formula	space group	case	method	remark	result	measured
ordered Mg0.5Zn0.5Ti	P4mm, no. 99	-	r²SCAN+SOC	-	mean atomic volume 17.3 Å³ per atom	-
Bi2Se2Te	I4/mmm, no. 139	-	SevenNet-0 (machine-learned potential)	doubtful: it relaxed to a cell whose proportions differ from the given one's by over 8%	mean atomic volume 29.7 Å³ per atom	Bi2Se2Te (R-3m): volume = 29.43 Å³/atom (diffraction)
KTl2TaO4	Cm, no. 8	-1.5% biaxial strain in the (001) plane	r2SCAN	-	strain energy Es 1.688 meV per atom; average in-plane normal stress (+ tensile, − compressive) -0.868 GPa	-
V2B3	Cmcm	+1% biaxial strain in the (001) plane	r²SCAN+D3(BJ)	-	density of states within about 0.2 eV of the Fermi energy 0.379 states/eV per atom; strain energy Es 3.584 meV per atom; average in-plane normal stress (+ tensile, − compressive) 6.868 GPa	-
Au2MnGeSe4	I-42m, no. 121	-	PET-OMat-S (machine-learned potential)	-	mean atomic volume 25.8 Å³ per atom	-
ZrSn3S5Se3	R3m, no. 160	-	PBEsol	-	formation energy per atom -0.61 eV/atom	-
tantalum diantimonide	P4/nmm, no. 129	-	HSE06	-	density of states within about 0.2 eV of the Fermi energy 0.466 states/eV per atom	-
Y3RuAl3Sn2	P-62m, no. 189	-	LDA	-	density of states within about 0.2 eV of the Fermi energy 0.398 states/eV per atom	-